crystal	symmetry	measured	functional	result
C6H6As2Cl4N2	P-1, triclinic	-	r2SCAN+rVV10	average net Bader charge per C atom 0.24 e; average net Bader charge per H atom 0.07 e; average net Bader charge per As atom 1.45 e; average net Bader charge per N atom -1.37 e; average net Bader charge per Cl atom -0.51 e
La-Ag-Ga compound LaAgGa	Imm2, orthorhombic	-	DFT-r2SCAN	ε″ (interband, 0.5 eV) 39; ε″ (interband, 0.75 eV) 39; ε″ (interband, 1 eV) 36; ε″ (interband, 1.25 eV) 31; ε″ (interband, 1.5 eV) 28; ε″ (interband, 2 eV) 21
ZnP4O11 (zinc ultraphosphate)	P-1, triclinic	-	DFT-r2SCAN	distance between the nearest phosphorus and oxygen atoms 1.45 Å; distance between the nearest zinc and oxygen atoms 1.99 Å
Tl2CdBr2Cl2	Ama2, orthorhombic	-	r2SCAN+rVV10	n(Tl 6s) per atom summed over filled states 1.9; centroid of the occupied Tl 6s PDOS (E_VBM = 0) -3.43 eV; n(Tl 6p) per atom summed over filled states 0.8; n(Cd 4d) per atom summed over filled states 10; centroid of the occupied Cd 4d PDOS (E_VBM = 0) -7.58 eV; n(Br 4p) per atom summed over filled states 5.5
Be4MnSe5 (beryllium manganese selenide)	I-4, tetragonal	-	DFT-r2SCAN	energy offset ΔE to the next same-spin valence band 0.00 eV
X1-LSO	-	Lu2SiO5 (C2/c): bulk modulus 113 GPa (polycrystal, 295 K, impulse excitation)	DFT-r2SCAN	bulk modulus 124 GPa
Ca-Y-Ag compound CaY2Ag6	P6/mmm, hexagonal	-	DFT-r2SCAN	unscreened Drude plasma frequency ħω_p 4.53 eV; minimum unscreened plasma energy over polarizations 3.52 eV; energy of the lowest-lying plasmon 9.72 eV; plasmonic quality factor −ε1/ε2 at 633 nm 1.2; total solar absorptance of an opaque surface 29 %; fraction of daylight transmitted by a 10-nm-thick film 42 %
Mg-Zn-Al compound Mg4Zn2Al	R-3m, rhombohedral	-	DFT-r2SCAN	hyperbolic bandwidth 0.00 eV; avg. Im ε_inter for λ from 800 to 2500 nm 51
MnCoSb (manganese cobalt antimonide)	P4/nmm, tetragonal	-	DFT-r2SCAN	plasma frequency 4.65 eV; root mean square (RMS) electron velocity on the Fermi surface 6.30 ×10⁵ m/s; resistivity–mean free path product (ρλ) 15.8 ×10⁻¹⁶ Ω m²; plasma frequency along the direction where it is lowest 4.21 eV; ωp,max 4.85 eV; ρλ along the most favorable axis 14.9 ×10⁻¹⁶ Ω m²
Ba(ClO3)2 (barium chlorate)	Fdd2, orthorhombic	-	DFT-r2SCAN	distance between the nearest chlorine and oxygen atoms 1.47 Å; distance between the nearest barium and oxygen atoms 2.77 Å
Li2Cr(CO3)(PO4)	P2_1, monoclinic	-	r2SCAN+U	effective mass of holes in a direction inclined at 3° to [10−1] 20 m_e; hole effective mass along the b axis 22 m_e
Hf-Ni-Ga compound Hf4NiGa	P4/mcc, tetragonal	-	DFT-r2SCAN	E_form -0.38 eV atom⁻¹